First-principles data

Q: What does AM05 give for Sn3Ge8Pb (P3m1, no. 156)?
A: The calculated energy gap is 0.00 eV.

When GaAl2N3 (alloy, P63mc) is measured, the band gap is 4.87 eV (film, optical transmittance and reflectance).
Q: What does DFT (PBEsol) give for GaAl2N3 (I-4m2, no. 119) ((001) plane strained biaxially by -3%, remaining dimensions unchanged)?
A: The calculated energy gap is 3.04 eV.

Task: estimate the DFT (PBEsol) result for KPbSb (P4/nmm, no. 129).
Answer: calculated energy gap 0.00 eV

Q: What does hybrid DFT (HSE06) give for RbMg4Sb3 (P4/mmm, no. 123) (under an applied pressure of 4 GPa)?
A: The calculated energy gap is 0.97 eV.

Q: What does hybrid DFT (HSE06) give for Ta4Nb5 (P-3m1, no. 164)?
A: The calculated energy gap is 0.00 eV.

Task: estimate the LAK result for Co3Ge (Pm-3m, no. 221).
Answer: calculated energy gap 0.00 eV

Q: What does DFT (r2SCAN) give for HfSiGe2O8 (C2/m, no. 12)?
A: The calculated energy gap is 3.17 eV.

Task: estimate the DFT (r2SCAN) result for Be3Zn3SeTe5 (P3m1, no. 156).
Answer: calculated energy gap 1.48 eV

Task: estimate the TM result for Ba2MnZn2As2O2 (I4/mmm, no. 139) (biaxially strained by +1% in the (001) plane).
Answer: calculated energy gap 0.00 eV

Task: estimate the DFT-LDA result for SnGeSi4 (P3m1) (at 4 GPa).
Answer: calculated energy gap 0.00 eV

Task: estimate the BLYP result for Rb2SeBr4 (I4/mmm, no. 139).
Answer: calculated energy gap 1.67 eV

Task: estimate the hybrid DFT (HSE06) result for antiperovskite Mg3NBi (under an applied pressure of 15 GPa).
Answer: calculated energy gap 1.62 eV

Task: estimate the hybrid DFT (HSE06) result for InAl3N4 (P3m1, no. 156) (under an applied pressure of 4 GPa).
Answer: calculated energy gap 2.65 eV

Task: estimate the DFT (PBEsol) result for Ga3VO7 (R3m).
Answer: calculated energy gap 3.35 eV

Q: What does DSH give for Sn3SeS5 (R3, no. 146)?
A: The calculated energy gap is 2.41 eV.

Q: What does DFT (PBEsol) give for BaSrCu4 (Immm, no. 71)?
A: The calculated energy gap is 0.00 eV.